Calculated properties

At the SevenNet-l3i5 (machine-learned potential) level, the (010) surface plane of ordered Mg0.25Cd0.25Zn0.5Te (Cm, no. 8) (11.2 Å slab) shows a surface energy of 0.22 J/m^2.
According to r2SCAN+D3(BJ), a sheet of MoSSe (P-3m1) (5 layers) has a cleaving energy of 0.46 J/m^2.
According to PET-OMat-S (machine-learned potential), the (0001) surface plane of indium (In) (R-3m, no. 166) (14.2 Å slab) has a surface energy of 0.26 J/m^2. Experimentally, In (I4/mmm) has a mean surface energy of 0.6 J/m².
At the r2SCAN+D3(BJ) level, a zinc atom occupying a gallium lattice site (Zn(Ga)) (site 1 of 3) in ordered Ga1.5Al0.5O3 (R3, no. 146) (1 in every 12 substituted) shows a computed max. energy gap near EF of 3.949 eV and a computed HOMO-LUMO gap of 0.000 eV. As measured, Ga1.5Al0.5O3 (alloy, monoclinic beta, C2/m) has a band gap of 5.15 eV (film, XPS energy loss onset).
According to r2SCAN, rock-salt titanium nitride (Fm-3m, no. 225) has a density of states within about 0.4 eV of the Fermi energy of 0.385 states/eV per atom.
According to PBE+D3, the (11-20) surface of SnPbGe2 (P3m1) (4.5 Å film) has a valence band maximum below the vacuum level of 4.76 eV.
At the revPBE level, SrCd (Pm-3m, no. 221) shows a mean atomic volume of 35.3 A^3/atom. In the lab, it shows a volume of 32.07 Å³/atom (diffraction).
According to AM05, a neutral barium vacancy (V(Ba)) (site 1 of 2) in Ba2SrTi3O9 (P4mm, no. 99) (30-site supercell) (remark: doubtful: the moment doesn't fit the electron count, so bands are partly filled on this k-mesh) has a net μ_spin per cell of 0.934 Bohr magnetons and a largest on-site spin moment of 0.091 Bohr magnetons.
At the WC level, Nb3C2N (P6_322, no. 182) shows a density of states within about 0.4 eV of the Fermi energy of 0.439 states/eV per atom.
At the PBEsol level, an oxygen atom occupying a nitrogen lattice site (O(N)) (next to 1 Ge and 2 Si) in ordered Ge0.5Si2.5N4 (I-4, no. 82) (1 in every 16 substituted) shows an a of 6.517 Å, a c of 6.613 Å, an avg. dopant–NN distance (3 neighbors) of 1.879 Å and an atomic volume change ΔΩ/Ω0 of 1.509 %.
According to r2SCAN+D3(BJ)-ATM, a tellurium atom occupying a selenium lattice site (Te(Se)) (site 1 of 2) in Cd3S2Se (Cm, no. 8) (1 in every 6 substituted) has a computed max. energy gap near EF of 1.279 eV and a computed HOMO-LUMO gap of 1.279 eV.
According to PET-OMAD-S+D3(BJ) (machine-learned potential), a molybdenum atom occupying a tungsten lattice site (Mo(W)) (next to 3 S and 3 Se) in ordered WS0.5Se1.5 (P3m1, no. 156) (1 in every 8 substituted) has a substitutional energy of -0.32 eV.
At the r2SCAN level, Ru substituting for Re (site 2 of 4) in MoRe2Se4 (P1) (1 in 8) shows a net μ_spin per cell of 1 Bohr magnetons and a largest on-site spin moment of 0.519 Bohr magnetons.
According to PBEsol, a gold atom occupying a nickel lattice site (Au(Ni)) in PdNi (P-6m2, no. 187) (1 in every 18 substituted) (remark: doubtful) has a net μ_spin per cell of 16.2 Bohr magnetons.
According to LDA, the (10-10) surface plane of MoAl5 (P6_322, no. 182) (4.2 Å slab) (remark: doubtful: it includes the strain energy of another functional's geometry) has a surface energy of 2.11 J/m^2.
At the r2SCAN+D3(BJ) level, TiMoS4 (P-6m2, no. 187) shows a density of states within about 0.4 eV of the Fermi energy of 0.168 states/eV per atom.
According to PBE, La2ScS3 (Immm) has a mean atomic volume of 23.0 A^3/atom.
At the r2SCAN level, a neutral germanium vacancy (V(Ge)) (site 2 of 2) in ordered Ge0.75Si0.25O2 (C2, no. 5) (24-site supercell) shows an average outward movement of the atoms coordinating the defect site of -0.374 Å and a maximum atomic displacement in the host lattice of 0.704 Å.
At the PBE level, an aluminum atom occupying a germanium lattice site (Al(Ge)) (site 2 of 3) in ordered Ge1.5Si1.5N4 (Pm, no. 6) (1 in every 6 substituted) (remark: doubtful) shows a net μ_spin per cell of 0.055 Bohr magnetons and a largest on-site spin moment of 0.100 Bohr magnetons.
At the WC level, the (111) surface plane of Rb2OsBr6 (Fm-3m, no. 225) (6.0 Å slab) shows a net magnetic moment μ of 0.22 μB per atom.
At the PBE0@PBE level, the (11-20) surface of GaAlSb2 (P3m1) (6.6 Å film) shows a computed band gap of 1.61 eV.
According to PBE+D3(BJ), the (100) surface plane of CuIn2PS2 (I-4m2, no. 119) (8.0 Å slab) has an electron affinity (EA) of 4.40 eV.
According to PBE, the (10-10) surface plane of Ba3Al3SiGe2 (R32, no. 155) (4.4 Å slab) has an average nearest-neighbor distance of 2.756 Å, a slab thickness between the outermost nuclei of 3.936 Å and a shortest interatomic contact of 2.442 Å.
According to PBEsol, the (11-20) surface plane of AgIn (P3m1, no. 156) (4.7 Å slab) has a work function of 4.21 eV.